SrFeCrF7 (C2/c, no. 15)
functional: PBE+U
highest spin magnetic moment among all atomic sites: 3.770 μ_B

Mo4SSe7 (P3m1, no. 156), +0.8% biaxial strain in the (0001) plane
functional: PBE+D3(BJ)
calculated direct gap E_g,dir: 0.926 eV

CuAgBr2 (P-4m2)
functional: GGA-PBEsol
calculated direct gap E_g,dir: 0.345 eV

NaCsSe (P4/nmm, no. 129)
functional: PET-OMat-S (machine-learned potential)
volume per atom: 41 Å3/atom
measured: volume = 33.56 Å³/atom (diffraction)

WPtSi (Pnma, no. 62)
functional: LDA
mean density of states in a window of roughly ±0.4 eV centred on E_F: 0.579 states/eV per atom

SnGeSi4 (P3m1, no. 156), +0.75% uniaxial strain along [1-100]
functional: MACE-MPA-0 (machine-learned potential)
volume per atom: 23 Å3/atom

CdZnO2 (P-4m2), +1.2% biaxial strain in the (001) plane
functional: GGA-PBEsol
remark: without LO-TO splitting
highest Γ-point phonon frequency: 485 1/cm

Sc2TaNbO8 (P2, no. 3), +2.4% uniaxial strain along [100]
functional: TPSS
remark: doubtful
direction-averaged hole mass m_h (harmonic mean): 2.485 mₑ

κ-aluminium oxide, +2.4% biaxial strain in the (010) plane, other dimensions held
functional: r²SCAN
E_strained − E_unstrained: 15.46 meV atom⁻¹
avg. in-plane stress (+ = tension): 11.36 GPa

MgPbZn3S5 (R3m, no. 160), on the lattice of MgCdZn3S5
functional: LDA
mean nearest-neighbor separation: 2.318 Å
mean Pb-site bond distance (CN = 4): 2.712 Å

rock-salt TlBr (Fm-3m)
functional: GGA-PBEsol
total (electronic + ionic) dielectric constant: 18
measured: TlBr (cubic, Pm-3m): static permittivity = 29.8 (298 K)

HfSSe (P2/m, no. 10)
functional: PBE+D3(BJ)
calculated direct gap E_g,dir: 0.637 eV